Crystal	Space group	System	measured	Theory	Remark	Result
orthorhombic GaAl₂YN₄	Cmmm	biaxially strained by +4.5% in the (010) plane, cell otherwise fixed	-	PBE	-	mh* (harmonic average over directions) 0.666 m₀; energy difference ΔE with respect to the unstrained lattice 45.15 meV per atom; half-trace of the in-plane stress tensor (compression negative) 13.50 GPa
WSeTe	-	sheet, strained -2.4% along both in-plane axes	-	PBEsol	-	calculated lowest direct band-gap energy E_dir 1.297 eV
Zr4SeTe7	P3m1	-	-	rVV10	-	lowest optical phonon frequency at Γ (imaginary shown as negative) 10.13 1/cm
Ni4GeSi3	Pm	+1.2% shear strain between [001] and [100]	-	PBEsol	-	average nearest-neighbor distance 2.279 angstrom; d_min(Ni–first shell) 2.257 angstrom; maximum distance from Ni to its first-shell neighbors 2.739 angstrom
trigonal ordered W₀.₁₂₅Mo₀.₈₇₅N	P3m1	-	-	MACE-MPA-0 (machine-learned potential)	-	G_Hill 196.5 GPa; isotropic Young's modulus in the Voigt–Reuss–Hill (VRH) scheme 500.7 GPa; elastic constant C11 554.7 GPa; elastic constant C12 187.2 GPa; elastic constant C13 274.0 GPa; elastic constant C33 854.9 GPa
hexagonal ZnCaGeSe₃	P6̄	-	-	LDA	doubtful: it includes the strain energy of another functional's geometry	formation energy from the elements -0.6 eV atom⁻¹
MoSSe	-	sheet	-	PBE	-	calculated lowest direct band-gap energy E_dir 1.558 eV
rhombohedral W₂VN₃	R32	R32-type order, 67% pairs of dissimilar atoms	-	PET-OMAD-S (machine-learned potential)	-	V/N 10 Å³/atom
orthorhombic TiZr₂N₃	Immm	-	-	PBEsol	-	calculated E_gap 0.0 eV
cubic GaMn₃N	Pm3̄m	-	-	PET-OMat-S (machine-learned potential)	without LO-TO splitting	highest Γ-point phonon frequency 586 1/cm
monoclinic Ge₂Bi₂Te₅	Cm	-	Ge2Bi2Te5 (P-3m1): formation enthalpy = -210 kJ/mol, or -0.2418 eV/atom (powder, 298 K, EMF of concentration cells)	LDA	doubtful: it includes the strain energy of another functional's geometry	formation energy from the elements -0.1 eV atom⁻¹
CdI2-type HfSe₂	-	-	-	vdW-DF-cx	-	elastic constant C33 46.07 GPa; elastic constant C44 17.54 GPa; Hill-averaged Poisson ratio 0.192
trigonal AlGa₃N₃As	P3m1	-	-	PBE	-	V/N 14 Å³/atom
HfSi3C2Ge2	P3m1	-	-	r²SCAN	doubtful: it includes the strain energy of another functional's geometry	formation energy from the elements 0.1 eV atom⁻¹
InAu3Se2	Pmma	-	-	PBEsol	-	formation energy from the elements 0.1 eV atom⁻¹
ordered In₀.₅Ga₀.₅Se	-	sheet, strained +4.8% along both in-plane axes	-	PBE	-	ionization potential (IP) 5.7 eV
trigonal Zn₅CdS₃Se₃	P3m1	sheared by +0.75% between the [11̄00] and [112̄0] axes	-	PBE	-	mh* (harmonic average over directions) 0.356 m₀; energy difference ΔE with respect to the unstrained lattice 0.121 meV per atom; shearing stress 0.225 GPa
rhombohedral ordered Si₀.₅Ge₀.₂₅Sn₀.₂₅	R3m	-1.5% strain along the [112̄0] axis, no transverse cell relaxation	-	LDA	-	near-Fermi-level density of states (DOS, window half-width ≈ 0.2 eV) 0.086 states/eV per atom
trigonal Al₅YN₆	P3̄m1	external pressure of 4 GPa	-	r²SCAN	-	V/N 9 Å³/atom
tetragonal FeLaSi	P4/nmm	-	-	vdW-DF-cx	-	V/N 19 Å³/atom
rhombohedral ordered Hg₀.₅Zn₀.₅SnO₃	R3	(0001) in-plane biaxial strain of +2.4%	-	PBE	-	V/N 13 Å³/atom
rock-salt LaP	-	-	density = 5.22 g/cm³, a = 6.035 Å (B1)	PBEsol	-	density 5.271 g/cm³; average nearest-neighbor distance 2.991 angstrom; lattice constant a 5.982 angstrom; ⟨d⟩ from the P site to its 6 NNs 2.991 angstrom
monoclinic Mn₅O₈	C2/m	-3.6% strain applied along the [010] axis	unstrained Mn5O8 (C2/m): ordered moment = 2.4 μB (for Mn, 9 K, neutron powder diffraction)	TPSS	-	largest local magnetic moment (spin contribution) 3.934 μB
tetragonal ordered PbZr₀.₅Ti₀.₅O₃	P4mm	-	-	HSEsol	-	calculated E_gap 3.6 eV
monoclinic MnKRbF₅	C2/m	-	-	PBE+U	-	lattice constant a 13.38 angstrom; unit-cell edge length b 6.002 angstrom; unit-cell edge length c 7.626 angstrom; angle β between the conventional lattice vectors a and c 117.5 deg
trigonal ScLuO₃	P3m1	-	-	PBEsol	-	V/N 12 Å³/atom
hexagonal K₃Cl₂I	P6̄m2	external pressure of 4 GPa	-	LDA	-	electron band mass 0.41 m₀
body-centered cubic Au	-	-	-	PBE	-	mean carrier speed at the Fermi energy 13.67 10⁵ m/s; elastic constant C11 128.7 GPa; elastic constant C12 138.3 GPa; elastic constant C44 54.72 GPa
wurtzite CdSe	P6₃mc	-2% strain applied along the [0001] axis	-	PBEsol	-	energy difference ΔE with respect to the unstrained lattice 2.143 meV per atom; σ (uniaxial, tension positive) -1.155 GPa
CuAl2-type CrSb₂	-	ferromagnetic (001) planes stacked antiferromagnetically	-	MS2	doubtful: it includes the strain energy of another functional's geometry	energy relative to the FM-initialized state 144.4 meV per Cr atom
LaYO3	P-3m1	-0.5% biaxial strain in the (10-10) plane	-	HSE06@PBE	-	calculated lowest direct band-gap energy E_dir 5.717 eV
Mg3Zn2CdO6	Pm	-0.8% uniaxial strain along [010]	-	r²SCAN	-	lattice constant a 5.699 angstrom; unit-cell edge length b 3.249 angstrom; unit-cell edge length c 8.099 angstrom; density 4.563 g/cm³; average nearest-neighbor distance 1.983 angstrom; d_min(Mg–first shell) 1.946 angstrom